DFT results

InGaAlSb3 in Imm2, (010) surface, 4.4 Å film by PET-OMat-S+D3(BJ) (machine-learned potential) → γ_surf 0.56 J/m^2
ZrOSe in P4/nmm, #129 by r2SCAN → atomic volume 15.0 Å^3/atom
Sc₂TaNbO₈ in C222, #21 by MS2 (remark: doubtful: it includes the strain energy of another functional's geometry) → E_mix (ref. ScTaO₄ and ScNbO₄, both I4̄m2) 0.324 meV/atom
GaTa₄Se₈ in F4̄3m, #216 by PET-OMat-S (machine-learned potential) → atomic volume 22.3 Å^3/atom; vs lab value: volume = 21.37 Å³/atom (293 K, diffraction)
WMoSi4 in C2/m by PBEsol → ΔE_f -0.53 eV/atom
FeCo3 in P4/mmm, (110) surface, 7.1 Å film by CHGNet 0.3.0 (machine-learned potential) → γ_surf 1.53 J/m^2
ScTiC2 in R-3m, Hf substituting for Sc, 14.3% Hf by WC → electronic DOS in a window of about ±0.4 eV centered on the Fermi energy 0.381 states/eV per atom
LaBi₃Sc₂Al₂O₁₂ in P4̄, #81 by SevenNet-0 (machine-learned potential) → highest zone-center phonon frequency of the computed cell 707.5 cm⁻¹
In₂Al₂P₃As in Cm, #8 by r2SCAN → ΔE_f -0.54 eV/atom
Cs₂RbTaO₈ in I4̄2m, #121, substitutional As impurity at the O site (7-fold site), substituted fraction x = 1/16 by SevenNet-0+D3(BJ) (machine-learned potential) → substitution energy 1.94 eV
niobium monoarsenide (100) surface in I4₁md, #109, 3.5 Å thick layer by PBE → γ_surf 1.70 J/m^2
AuCuSn₈ (010) surface in C222, #21, 11.8 Å thick layer by RPBE → γ_surf 0.30 J/m^2